Formula & Space group & Case & Functional & Result & lab value \\
\hline
KPo & P63/mmc & - & r2SCAN+rVV10 & volume per atom 44.1 Å^3/atom & - \\
monoclinic BiPbO$_2$F & P2$_1$/m & temperature: 300 & PET-MAD, anharmonic (SCPH), at 300 K, on a structure that the potential relaxed and DFT didn't & MLIP-based SCPH volume V at T = 300 K 18.29 Å^3/atom & - \\
La3Au3Bi4 & I-43d & - & HSE & calculated min. direct gap 0.80 eV; ρ$_{calc}$ 11.03 g/cm^3; decomposition energy ΔE$_d$ (compound minus competing phases) -77 meV atom⁻¹ & - \\
orthorhombic AuNb$_2$Ti & Ama2 & - & r²SCAN & volume per atom 17.3 Å^3/atom & - \\
tetragonal Fe$_2$SiSe$_4$ & P$\bar{4}$2m & - & r²SCAN & formation enthalpy -0.41 eV atom⁻¹ & - \\
orthorhombic Fe$_2$NaAsN & Cmcm & - & a learned potential, on a structure that the potential relaxed and DFT didn't & volume after relaxation with a machine-learning interatomic potential instead of DFT 13.41 Å^3/atom; ΔE$_f$ with both energy and relaxation from an ML potential instead of DFT -0.141 eV atom⁻¹; ΔE$_{MLIP}$ vs. competing phases (MLIP-relaxed, not DFT-relaxed) 71 meV atom⁻¹ & - \\
Y5NiPb3 & P63/mcm & - & r²SCAN & formation enthalpy -0.67 eV atom⁻¹ & - \\
orthorhombic Mo$_2$LuCsO$_8$ & Pccm & - & r²SCAN & formation enthalpy -2.63 eV atom⁻¹ & - \\
tetragonal Ca$_2$BN$_5$ & I$\bar{4}$m2 & - & r²SCAN & calculated E$_g$ 2.81 eV & - \\
S2O3F4 & P1 & - & r2SCAN+D3 & volume per atom 13.7 Å^3/atom & - \\
rhombohedral Au$_3$AgSe$_2$ & R$\bar{3}$m & - & HSE & calculated E$_g$ 3.46 eV & - \\
La2FeAs4 & Fmm2 & - & r²SCAN & ρ$_{calc}$ 6.30 g/cm^3; decomposition energy ΔE$_d$ (compound minus competing phases) 107 meV atom⁻¹; cohesive energy per atom 4.43 eV atom⁻¹; N(E$_F$) 0.29 per eV per atom & - \\
rhombohedral Th$_6$Na$_{11}$CsF$_{36}$ & R3 & - & r²SCAN & formation enthalpy -3.81 eV atom⁻¹ & - \\
orthorhombic Ir$_2$CoCaSi$_2$ & Cmmm & - & r²SCAN & formation enthalpy -0.73 eV atom⁻¹ & - \\
orthorhombic NbFePb$_2$O$_6$ & Amm2 & - & r2SCAN+U & formation enthalpy -2.04 eV atom⁻¹ & - \\
WRe3Al4 & P4mm & - & r²SCAN & volume per atom 14.4 Å^3/atom & - \\
tetragonal distrontium rhodate & I4/mmm & - & r²SCAN & ρ$_{calc}$ 5.94 g/cm^3; decomposition energy ΔE$_d$ (compound minus competing phases) 12 meV atom⁻¹; cohesive energy per atom 5.12 eV atom⁻¹; N(E$_F$) 0.29 per eV per atom & - \\
monoclinic Ta$_6$TeSe$_2$ & C2/m & - & HSE & calculated E$_g$ 0.00 eV & - \\
LiHS & P213 & - & r²SCAN & volume per atom 16.2 Å^3/atom & LiHS (Ama2): volume 15.90 Å³/atom (diffraction) \\
FeBr3 & P63/mcm & - & r2SCAN+rVV10 & ρ$_{calc}$ 4.44 g/cm^3; cohesive energy per atom 2.98 eV atom⁻¹ & FeBr3 (R-3): cohesive energy 2.64 eV per atom (heats of formation); FeBr3 (hexagonal, R-3): density 4.5 g/cm³ \\
monoclinic Zn$_3$PCl$_3$ & Pm & - & HSE & calculated E$_g$ 2.75 eV & - \\
VMoBe4 & P63mc & - & r²SCAN & formation enthalpy -0.30 eV atom⁻¹ & - \\
tetragonal CrNd$_2$N$_3$S & P4/nmm & - & r²SCAN & formation enthalpy -1.41 eV atom⁻¹ & - \\
trigonal HfLi$_2$I$_6$ & P312 & - & r2SCAN+rVV10 & volume per atom 33.5 Å^3/atom & - \\